DFT results

According to r2SCAN+D3(BJ)-ATM, CBrN [Pmmn, orthorhombic] has a volume per atom of 22.0 Å3/atom. At the r²SCAN level, L12 Cu3Pd [Pm-3m, cubic] (uniaxial [001] strain of +2%) shows a volume per atom of 12.5 Å3/atom. In the lab, unstrained Cu3Pd (Pm-3m) shows a volume of 12.56 Å³/atom (diffraction). At the MS-B86bl level, Co6Ta2B [Fm-3m, cubic] (ferromagnetic) shows a volume per atom of 11.0 Å3/atom. At the HSE level, Al3S2 [R-3m, rhombohedral] shows a volume per atom of 16.9 Å3/atom.